DFT results

WC gives cubic Rb4MoS4 [P-43m] a net moment of 0.22 μB/atom.
DFT (PBEsol) gives tetragonal Zr4CrC2N3 [I4mm] (remark: not the ground state) a net moment of 0.20 μB/atom.
Experiment gives FeCu (alloy, Fm-3m) a saturation moment per atom of 1.162 μB (0 K, saturation magnetization). HSE03 gives tetragonal FeCu [P4/mmm] a net moment of 1.51 μB/atom.
DFT (PBEsol) gives orthorhombic ZrNbVN3 [Imm2] a net moment of 0.13 μB/atom.
BEEF-vdW predicts that Ti2CoMg [F-43m] (on the lattice of Mn2CoMg) has a net moment of 0.29 μB/atom.
r2SCAN meta-GGA predicts that full-Heusler ZrCo2Ga [Fm-3m] has a net moment of 0.25 μB/atom.
rev-vdW-DF2 gives VSb3S8 [R-3m] (on the lattice of VSb3Se8) a net moment of 0.03 μB/atom.
r2SCAN meta-GGA gives rhombohedral MoFeIrGe [R3m] a net moment of 0.00 μB/atom.
DFT (PBEsol) gives orthorhombic CsErCdTe3 [Cmcm] a net moment of 0.45 μB/atom.
r2SCAN+SOC gives tetragonal LaCoNb2O7Br [P4/mmm] a net moment of 0.25 μB/atom.
When unstrained CoNi3 (alloy, Fm-3m) is measured, the saturation moment per atom is 0.9625 μB (magnetic induction). r2SCAN meta-GGA predicts that hexagonal CoNi3 [P-6m2] (+1.5% biaxial strain in the (0001) plane, other dimensions held) has a net moment of 1.04 μB/atom.
BEEF-vdW predicts that tetragonal Co3Pt5 [P4/mmm] has a net moment of 0.97 μB/atom.
r2SCAN meta-GGA gives LiMnBi [P4/nmm] (remark: not the ground state) a net moment of 1.64 μB/atom.
r2SCAN+SOC predicts that trigonal BaDyO6I [P312] has a net moment of 0.55 μB/atom.
r2SCAN meta-GGA gives rhombohedral MnNi6 [R-3m] a net moment of 1.13 μB/atom.
DFT (PBEsol) gives tetragonal Fe4Ga [I4/m] a net moment of 1.74 μB/atom.
HSE06 hybrid DFT predicts that tetragonal RuNi2Pt2Pd [P4/mmm] (-1% biaxial strain in the (001) plane) has a net moment of 0.54 μB/atom.
DFT (PBEsol) gives orthorhombic PrBiSe3 [Cmcm] (on the lattice of PrLuSe3) a net moment of 0.40 μB/atom.
When Co (phase not stated) is measured, the saturation moment per atom is 1.71 μB (ground state). DFT (PBEsol) predicts that dhcp Co [P63/mmc] (spins ferromagnetic) has a net moment of 1.59 μB/atom.
HSE06 hybrid DFT predicts that tetragonal Rb2CoF4 [I4/mmm] (spins ferromagnetic) has a net moment of 0.43 μB/atom.
SCAN predicts that orthorhombic Hf2MnNi2 [Immm] has a net moment of 0.74 μB/atom.
r2SCAN meta-GGA gives monoclinic TiCrPd4 [C2/m] (remark: not the ground state) a net moment of 0.52 μB/atom.
r2SCAN meta-GGA predicts that monoclinic Mn2Ru5RhGa4 [Cm] (+3% biaxial strain in the (010) plane, other dimensions held) (remark: not the ground state) has a net moment of 0.49 μB/atom.
DD-r2SCANH predicts that tetragonal Cs2KCrBrCl5 [I4mm] has a net moment of 0.30 μB/atom.